Calculated properties

When MnFePt2Ni8 (C2/m) is calculated with DFT (PBEsol), the magnetic moment is 0.99 μB/atom.
When a layered perovskite Sr2VO4(100) slab (9.4-Å-thick slab) is calculated with DFT (PBEsol), the magnetic moment is 0.12 μB/atom.
When a TbNiAl2(001) slab (Cmcm, no. 63) (3.4-Å-thick slab) is calculated with DFT (PBEsol), the magnetic moment is 1.45 μB/atom.
When CsUAgSe3 (Cmcm, no. 63) is calculated with DFT (PBEsol), the magnetic moment is 0.33 μB/atom.
We ran rVV10 on HfTi2VSe8 (P2/m, no. 10) and found that its magnetic moment is 0.11 μB/atom.
When a MnFePdNi(11-20) slab (P3m1, no. 156) (6.4-Å-thick slab) is calculated with hybrid DFT (HSE06), the magnetic moment is 2.02 μB/atom.
We ran r2SCAN+rVV10 on VHf2Se4S2 (C2/m, no. 12) and found that its magnetic moment is 0.12 μB/atom.
When a Zr3Mn3Ge2Si(10-10) slab (P-62m, no. 189) (22.7-Å-thick slab) is calculated with DFT (PBEsol), the magnetic moment is 0.68 μB/atom.
When a (001) slab of calcium ruthenium trioxide (around 8 angstroms thick, outermost oxygen swapped out for selenium) is calculated with DFT (r2SCAN), the magnetic moment is 0.27 μB/atom.
When Cr4SnS8 (F-43m, no. 216) is calculated with TM, the magnetic moment is 0.35 μB/atom.
When Ba3HfTiMnO9 (P3m1, no. 156) is calculated with DFT (PBEsol), the magnetic moment is 0.20 μB/atom.
When the (110) surface of LiBa2RuO6 (Fm-3m) (8.5 Å film) is calculated with DFT (PBEsol), the magnetic moment is 0.02 μB/atom.
We ran DFT (r2SCAN) on a PtNi5(110) slab (P4/mmm, no. 123) (7.3-Å-thick slab) and found that its magnetic moment is 0.70 μB/atom.
When the (100) surface of Mg4NiO5 (C2/m) (4.3 Å film) is calculated with r2SCAN+rVV10 (remark: doubtful), the magnetic moment is 0.19 μB/atom.
We ran DFT (r2SCAN) on a LaCo2P2(100) slab (P4/nmm, no. 129) (6.0-Å-thick slab) (remark: doubtful) and found that its magnetic moment is 0.23 μB/atom.
When a CoNiCu(100) slab (P4/nmm, no. 129) (4.9-Å-thick slab) is calculated with DFT (r2SCAN), the magnetic moment is 0.85 μB/atom.
When a (0001) slab of cobalt metal (thickness: approx. 10 Å) is calculated with DFT (LDA), the magnetic moment is 1.60 μB/atom.
We ran PBEsol+U on LaCrCl3F3 (Fmm2, no. 42) and found that its magnetic moment is 0.38 μB/atom.
We ran optB86b-vdW on a Cr2FeAl(110) slab (F-43m, no. 216) (8.0-Å-thick slab) (remark: doubtful) and found that its magnetic moment is 0.43 μB/atom.
We ran hybrid DFT (HSE06) on a BaFeRhAs2(100) slab (I-4m2, no. 119) (7.9-Å-thick slab) and found that its magnetic moment is 0.48 μB/atom.
In the lab, Co2FeAl (Heusler, Fm-3m) shows a saturation moment per atom of 1.3 μB. When Co2FeAl (I4/mmm, no. 139) is calculated with DFT (r2SCAN), the magnetic moment is 1.25 μB/atom.
Experimentally, CrFe2Al (Fm-3m) has a saturation moment per atom of 0.3952 μB (2 K, SQUID). When CrFe2Al (P4/mmm) is calculated with WC, the magnetic moment is 0.00 μB/atom.
We ran DFT (PBEsol) on the (110) surface of ZrFeRhGa (F-43m) (8.6 Å film) and found that its magnetic moment is 0.18 μB/atom.
We ran DFT (r2SCAN) on an atomically thin sheet of CrSeI (P21/m, no. 11) (2 layers thick) and found that its magnetic moment is 1.00 μB/atom.